DFT results

Formula & Symmetry & System & Functional & Remark & Result & measured \\
\hline
VIr2Zn & P4/mmm & +2% biaxial strain in the (001) plane, other dimensions held & DFT (PBEsol) & - & lowest zone-centre optic mode frequency (negative when imaginary) 79.16 cm-1 & - \\
hexagonal Cd1 Mg1 S1 Se1 & P6$_{3}$mc & - & AM05 & - & electron band mass 0.15 m₀ & - \\
monoclinic Ga2 S1 Te2 & Cm & - & hybrid DFT (HSE06) & - & theoretical band gap E$_{g}$ 2.36 eV & - \\
hexagonal Ge1 Ni1 Sc1 & P$\bar{6}$2m & - & DFT (PBEsol) & - & bulk modulus 136 GPa & - \\
trigonal Si1 Sn2 & P$\bar{3}$m1 & - & MACE-MPA-0 (machine-learned potential) & - & atomic volume 30.1 Å³ per atom & - \\
orthorhombic Ir1 V5 & Cmmm & - & optB86b-vdW & - & mean density of states in a window of roughly ±0.2 eV centred on E$_{F}$ 0.799 states/eV per atom & - \\
wurtzite BeO & P63mc & at 2 GPa & DFT (PBEsol) & without LO-TO splitting & highest optical phonon frequency at Γ 878 cm-1 & BeO (bromellite, P63mc) at ambient pressure: highest zone-centre phonon 1097 cm⁻¹ (Raman) \\
InGa5N3As3 & P3m1 & - & DFT (r2SCAN) & - & mean density of states in a window of roughly ±0.4 eV centred on E$_{F}$ 0.127 states/eV per atom & - \\
monoclinic Ge2 Mg2 P3 Sb1 & C2 & - & PET-OMat-S+D3(BJ) (machine-learned potential) & - & formation energy -0.20 eV/atom & - \\
monoclinic gallium(II) telluride & - & +4.5% uniaxial strain along [010] & HSEsol & - & theoretical direct gap E$_{g}$,dir 1.209 eV & unstrained GaTe (layered, C2/m): band gap 1.8 eV (0 K) \\
tetragonal Lu1 O8 V2 Y1 & I$\bar{4}$ & - & r2SCAN+D3(BJ)-ATM & - & theoretical band gap E$_{g}$ 3.06 eV & - \\
monoclinic Mg3 Nb2 O8 & C2/m & - & DFT (PBEsol) & - & ε(0) 8.8 & - \\
trigonal Al5 As3 In1 Sb3 & P3m1 & - & PET-OMAD-S (machine-learned potential) & - & G$_{VRH}$ 28.91 GPa; VRH Young's modulus 73.79 GPa; elastic modulus C$_{11}$ 98.69 GPa; elastic modulus C$_{12}$ 34.88 GPa; elastic modulus C$_{13}$ 29.95 GPa; elastic modulus C$_{33}$ 107.4 GPa & - \\
tetragonal La1 Sc2 Zn1 & P4mm & - & DFT (PBEsol) & - & a 3.405 angstrom; lattice parameter c 8.281 angstrom; mass density 5.088 g/cc; average nearest-neighbor distance 3.010 angstrom & - \\
hexagonal Al2 Cu2 Y1 Zr1 & P$\bar{6}$m2 & on the lattice of YZrCu2Ga2 & optB88-vdW & - & theoretical band gap E$_{g}$ 0.00 eV & - \\
ilmenite-type ZnGeO3 & R-3 & +1.2% biaxial strain in the (0001) plane & DFT (LDA) & - & theoretical direct gap E$_{g}$,dir 2.382 eV & - \\
tetragonal Br2 Cl4 Hf1 K2 & I4/m & on the lattice of Rb2HfCl4Br2 & DFT (r2SCAN) & - & ε(0) 7.4 & - \\
orthorhombic Mg1 O4 Zn3 & Pmm2 & - & DFT (PBEsol) & - & lowest zone-centre optic mode frequency (negative when imaginary) 93.69 cm-1; mean κ$_{lat}$ (T = 300 K) 28.49 W/(m K); orientation-averaged phonon thermal conductivity at 300 K for isotopically pure material 30.71 W/(m K) & - \\
orthorhombic Ga3 Y4 Zn1 & Imm2 & - & PET-OMAD-S (machine-learned potential) & - & atomic volume 22.7 Å³ per atom & - \\
monoclinic Cd5 S3 Te2 & C2 & - & DD-r2SCANH+SOC & - & theoretical band gap E$_{g}$ 1.89 eV & CdS0.6Te0.4 (alloy): optical gap 1.54 eV (film, direct allowed transition, Tauc plot) \\
orthorhombic Ba1 Ge2 Pt1 Sn1 & Fmm2 & - & hybrid DFT (HSE06) & doubtful: the average over energy may be far from the value at the Fermi level itself, and can even change the other way & mean density of states in a window of roughly ±0.4 eV centred on E$_{F}$ 0.300 states/eV per atom & - \\
monoclinic As1 Fe1 Ga2 S3 & Cm & on the lattice of Ga2AlAsS3 & DFT (r2SCAN) & - & net spin moment 0.71 Bohr magnetons per atom & - \\
cubic Ir1 Mo1 Ta2 & Fm$\bar{3}$m & - & DFT (PBEsol) & - & formation energy -0.38 eV/atom & - \\
rhombohedral Sb2Te3 & R-3m & +1.2% shear strain between [1-100] and [11-20] & rVV10 & without LO-TO splitting & highest optical phonon frequency at Γ 155 cm-1 & unstrained Sb2Te3 (rhombohedral layered tetradymite type, R-3m): highest zone-centre phonon 165.3 cm⁻¹ (single crystal, 300 K, Raman spectroscopy) \\